DFT results

tetragonal RhIr5 (P4/mmm) was studied in the RPA on formation and cohesion (on r2SCAN's orbitals), where its cohesive energy in the random-phase approximation equals 7.02 eV/atom and its E_f (RPA) equals -0.036 eV/atom. orthorhombic ZrTiC (Imma) was studied in r2SCAN meta-GGA, where its ΔH_f equals -0.71 eV/atom. Within r2SCAN+U, monoclinic InVF4 (C2/c) is found to have a maximum local magnetic moment of 1.52 μ_B, a spontaneous magnetization of 0.00 T and an energy by which FM order is favored over the best competing order of -5 meV per magnetic atom. Within r2SCAN+U, orthorhombic Ti2VO5 (Cmcm) is found to have an elastic shear modulus of 74 GPa and a Young modulus of 197 GPa. Within the RPA on the volume (on r2SCAN's orbitals), monoclinic Th3Sn2N2 (C2/m) is found to have a V_RPA of 24.52 A^3/atom. the tetragonal Mn8Ge (211) surface (I4/mmm) was studied in r2SCAN meta-GGA, where its electron work function equals 3.86 eV. monoclinic Zn2Si2AsP3 (C2) was studied in HSE06 hybrid DFT, where its computed energy gap equals 1.90 eV. the orthorhombic SmPtGe2 (001) surface (Immm) was studied in r2SCAN meta-GGA, where its specific surface energy equals 1.20 J/m^2. Within r2SCAN+rVV10, Ge4Te3S (P2/c) is found to have a magnetization M of 0.00 μB per atom. Within r2SCAN meta-GGA, the trigonal Ti2Mn4Al3 (01-12) surface (P-3m1) is found to have an electron work function of 3.71 eV. Within r2SCAN meta-GGA, fergusonite YNbO4 is found to have a bulk modulus of 150 GPa. Within r2SCAN meta-GGA, orthorhombic MnCoP2 (Pmc2_1) (remark: the magnetic order is undecided) is found to have a maximum local magnetic moment of 1.81 μ_B, a spontaneous magnetization of 0.00 T, an unsigned degree of spin polarisation at E_F of 0.00 % and an energy by which FM order is favored over the best competing order of -5.2 meV per magnetic atom. Within GGA-PBEsol, rhombohedral Lu3AlO6 (R-3) is found to have a mass per unit volume of 8.77 g/cc and an E_compound − E_competing phases of 25 meV atom⁻¹. Within r2SCAN meta-GGA, the orthorhombic LuNiC2 (100) surface (Amm2) (NSP calculation) is found to have a specific surface energy of 1.96 J/m^2. Within PBEsol+DMFT at 600 K with a fixed double counting, paramagnetic, orthorhombic Mn3FeGe2 (Amm2) (double counting: fixed, bands: pbesol, kelvin: 600) is found to have a DMFT gap in the paramagnetic phase of 0.0 eV, a long-time local moment from DMFT of 3.28 μ_B and a largest unscreened (instantaneous) local moment along one axis within DMFT of 3.49 μ_B. Experiment gives MgTe (phase not stated) a cohesive energy of 571 kJ/mol (heats of formation). Within AFQMC on cohesion (with the RPA's size correction), zinc blende MgTe is found to have an AFQMC atomization energy per atom of 3.06 eV/atom and a fraction of the cohesive energy due to electron correlation of 32.2 %. In the lab, CaSiO3 (P21/c) shows a volume of 13.22 Å³/atom (diffraction). parawollastonite (CaSiO3) (P21/c) was studied in r2SCAN meta-GGA, where its cell volume per atom equals 13.2 A^3/atom. Within r2SCAN meta-GGA, hexagonal Y2Fe2Cl (P6_3/mmc) is found to have a cell volume per atom of 20.7 A^3/atom. When TlCuS2 (I-42d) is measured, the density is 6.32 g/cm³ (chalcopyrite). chalcopyrite TlCuS2 was studied in r2SCAN meta-GGA, where its mass per unit volume equals 6.19 g/cc, its E_compound − E_competing phases equals 1 meV atom⁻¹, its cohesive energy (E_coh) equals 3.29 eV/atom and its density of states at the Fermi energy equals 0.02 per eV per atom. Within diffusion Monte Carlo on cohesion (with LDA's fixed nodes, against r2SCAN), BaP3 (P21/c) is found to have a change in cohesive energy on going from DFT to diffusion QMC of -0.12 eV/atom. the tetragonal MgHgCd2Se4 (101) surface (I-42m) was studied in r2SCAN+rVV10, where its specific surface energy equals 0.60 J/m^2. cubic Er2V2O7 (Fd-3m) (j: 0.1, double counting: following, bands: pbesol, kelvin: 600) was studied in PBEsol+DMFT at 600 K with J = 0.1 eV (remark: 4f levels left out), where its smaller of the magnetic-ion shares of the valence and conduction band edge states in DMFT, taken as 0 when no gap exists or a wide band sets it equals 85 %. trigonal SrAlIO6 (P312) was studied in r2SCAN meta-GGA, where its mass per unit volume equals 4.71 g/cc, its E_compound − E_competing phases equals -64 meV atom⁻¹ and its cohesive energy (E_coh) equals 4.59 eV/atom. Within optB86b-vdW, monoclinic Ge3Se4 (P2_1/c) is found to have a computed energy gap of 0.41 eV.